First-principles data

According to DFT-HSE06, Ba1 O16 V8 (space group P-1) has a computed band gap of 1.8 eV.

According to DFT-r2SCAN, B1 Co3 Cu1 Lu1 (space group P6/mmm) has a theoretical density of 9.73 g/cc, an energy above the lowest-energy combination of other phases of 80 meV per atom, a cohesive energy of 4.99 eV/atom and a DOS at the Fermi level of 0.69 per eV per atom.

According to DFT-r2SCAN, SrSeO₄ (strontium selenate) (space group I4₁/a) has a volume of 14 Å^3/atom. As measured, SrSeO4 (P21/c) has a volume of 14.52 Å³/atom (diffraction).

At the DFT-r2SCAN level, the (110) face of Mo4 N1 Ni2 (space group Fd-3m) (spin-restricted) shows an E_surf of 2.9 J m⁻².

According to r2SCAN+rVV10, As2 Cr3 O2 Sr2 (space group I4/mmm) has a largest atom-resolved magnetic moment of 3.11 μ_B, a magnetization of 0.00 T, a spin polarization ratio at the Fermi energy (absolute value) of 0.00 % and a FM stabilisation energy against the most favourable competing order of -212 meV per magnetic atom. In experiments on it, the ordered moment is 2.68 μB (for Cr, neutron powder diffraction).

At the the study of adsorption in HSE06 (starting from r2SCAN+rVV10's structures) level, the (102) face of Cd1 Mg1 Te4 Zn2 (space group I-42m) shows an energy of adsorption of CO from the Heyd–Scuseria–Ernzerhof (HSE06) functional of -0.36 eV.

According to DFT-r2SCAN, Ga1 Mg3 Pt4 (space group R3) has a formation energy from the elements of -0.8 eV/atom.

According to DFT-r2SCAN, Co6 Y1 Zr1 (space group R3m) has a theoretical density of 7.94 g/cc, an energy above the lowest-energy combination of other phases of 84 meV per atom, a cohesive energy of 4.86 eV/atom and a DOS at the Fermi level of 1.15 per eV per atom.

According to DFT-r2SCAN, Be in dilute solid solution in Zr₂AlC MAX phase (space group P6₃/mmc) has an E_sol(Be_C) of 2.32 eV, an enthalpy of solution of Be substituting for C at the solubility limit of 2.57 eV and a volume change per Be atom substituting for C of 8.6 Å3.

According to DFT-r2SCAN, the (01-11) face of Er1 Pd3 Zn2 (space group P-3m1) has a work function Φ of 4.1 eV.

According to DFT-HSE06, Al2 O1 Ti6 (space group Fm-3m) has a computed band gap of 0.2 eV.

At the r2SCAN+rVV10 level, the (100) face of S4 Te1 Zn5 (space group I-4m2) shows an E_surf of 0.6 J m⁻².

According to DFT-r2SCAN, interstitial P (Pᵢ) in Al1 In2 N3 (space group Cmc2₁) has a binding energy of an extra phosphorus atom to the host lattice of -4.45 eV, a volume occupied by a single inserted P atom of 21.2 Å3 and a Δμ_tot of the cell upon incorporation of a single P atom of 1 μ_B.

At the DFT-r2SCAN level, the (11-20) face of MgHfO₃ (magnesium hafnate) (space group R3c) shows a non-dissociative H₂ adsorption energy with the r2SCAN functional of -0.28 eV.

At the DFT-r2SCAN level, Mn1 O4 Sc2 (space group Fd-3m) shows a bulk modulus B of 158 GPa.

At the DFT-r2SCAN level, Sc1 W2 (space group Fd-3m) shows a net magnetic moment μ of 0.0 Bohr magnetons per atom.

According to DFT-r2SCAN, interstitial B in La18Ni12O41 (space group Cm) has a volume occupied by a single inserted B atom of 36.5 Å3 and a Δμ_tot of the cell upon incorporation of a single B atom of 0.96 μ_B.

At the DFT-r2SCAN level, Hf3O (space group R-3c) shows a theoretical density of 13.36 g/cc, an energy above the lowest-energy combination of other phases of 6 meV per atom, a cohesive energy of 6.94 eV/atom and a DOS at the Fermi level of 0.25 per eV per atom.

At the DFT-r2SCAN level, the (101) surface of GdPd2Ga (space group Pnma) shows an E_surf of 1.2 J m⁻².

At the DFT-r2SCAN level, the (041) surface of Sc2Cu2Si3 (space group Cmcm) shows a work function Φ of 3.5 eV.

According to revTPSS, Ir1 Zn15 (space group P-6m2) has a net magnetic moment μ of 0.0 Bohr magnetons per atom.

At the DFT-r2SCAN level, Bi1 Mo1 O4 (space group Pnna) shows a computed band gap of 0.0 eV.

At the r2SCAN+rVV10 level, the (112) face of Pb4 Se5 Tl1 (space group I4/mmm) shows an E_surf of 0.4 J m⁻².

At the DFT-r2SCAN level, Rh4 Sb2 Sr1 (space group P4₂/mnm) shows a formation energy from the elements of -0.5 eV/atom.